{"compound": "ordered PbZr0.5Ti0.5O3", "space_group": "#25", "system": "at 10 GPa", "method": "GGA-PBEsol", "cell volume per atom [Å3/atom]": 12.6}
{"compound": "ordered Ga0.5Al0.5P0.5Sb0.5", "space_group": "#156", "system": "+2% (0001) biaxial strain", "method": "GGA-PBEsol", "cell volume per atom [Å3/atom]": 25.2}
{"compound": "MgZn2O3", "space_group": "P3m1", "system": "-1% uniaxial strain along [1-100]", "method": "PET-OMAD-S+D3(BJ) (machine-learned potential)", "cell volume per atom [Å3/atom]": 11.6}
{"compound": "ordered Sn0.25Si0.75", "space_group": "#156", "system": "uniaxial [1-100] strain of +3.6%", "method": "r²SCAN", "cell volume per atom [Å3/atom]": 24.0}
{"compound": "SnGeSi4O12", "space_group": "C2", "system": "at 4 GPa", "method": "GGA-PBE", "cell volume per atom [Å3/atom]": 12.7}
{"compound": "alumotantite (AlTaO4)", "system": "+1% (010) biaxial strain", "method": "PET-MAD-S 1.6 (machine-learned potential)", "cell volume per atom [Å3/atom]": 10.1, "observed": "unstrained AlTaO4 (Pbcn): volume = 10.06 Å³/atom (diffraction)"}
{"compound": "In3Al3Sb3PAs2", "space_group": "#8", "system": "at 0.5 GPa", "method": "CHGNet 0.3.0 (machine-learned potential)", "remark": "doubtful: it relaxed to a cell whose proportions differ from the given one's by over 8%", "cell volume per atom [Å3/atom]": 28.1}
{"compound": "ordered GeS0.25Se0.5Te0.25", "space_group": "#6", "system": "uniaxial [010] strain of +4.5%", "method": "rev-vdW-DF2", "cell volume per atom [Å3/atom]": 24.4}